Formula, Space group, Case, Method, Remark, top zone-centre optical mode [1/cm], experimental value
CdI2-type GeI2, P-3m1, -, DFT-LDA, without LO-TO splitting, 180, -
PtRh2Ru, "I-4m2, tetragonal", +1.5% strain applied along the [001] axis, PET-OMat-S (machine-learned potential), without LO-TO splitting, 197, -
Al2TeSe4, "I4/m, tetragonal", -, DFT-LDA, without LO-TO splitting, 410, -
Al2Mn, "P4/mmm, tetragonal", with the lattice vectors of MnGa2, DFT-LDA, without LO-TO splitting, 411, -
Li2CsF3, "Immm, orthorhombic", -, r2SCAN meta-GGA, without LO-TO splitting, 436, -
magnesium cyanamide, "R-3m, rhombohedral", -3% strain applied along the [11-20] axis, r2SCAN meta-GGA, without LO-TO splitting, 2188, -
WCr3Sb8, "P422, tetragonal", biaxially strained by -1.2% in the (110) plane, PET-OMat-S (machine-learned potential), without LO-TO splitting, 274, -
8H-silicon carbide, -, at 2 GPa, r2SCAN meta-GGA, without LO-TO splitting, 974, "SiC (3-layer polytype, F-43m) at ambient pressure: highest zone-centre phonon 795 cm⁻¹ (Raman)"
HP1-SiS2, P21/c, -, HSE06+D3, without LO-TO splitting, 617, "SiS2 (bulk chain structure of edge-sharing tetrahedra, Ibam): highest zone-centre phonon 630 cm⁻¹ (Raman)"
SnLi2GeTe4, "Fmm2, orthorhombic", -, r2SCAN meta-GGA, without LO-TO splitting, 307, -
zirconium molybdate, "C2/m, monoclinic", "+2.25% shear, axes [100] and [010]", HSE06+D3(BJ), without LO-TO splitting, 1045, -
AgEuSeF, "P4/nmm, tetragonal", +2% strain applied along the [110] axis, PET-OMat-S (machine-learned potential), without LO-TO splitting, 259, -
InBiS3, C2/m, -, HSE06+D3(BJ), without LO-TO splitting, 324, -
TiHgCu2S4, "I-42m, tetragonal", -, DFT (PBEsol), without LO-TO splitting, 410, -
SrRa3Se4, "Cmmm, orthorhombic", with the lattice vectors of Ra3SrS4, r2SCAN meta-GGA, without LO-TO splitting, 161, -
MoWTaZr, "Pm, monoclinic", -, DFT (PBEsol), without LO-TO splitting, 218, -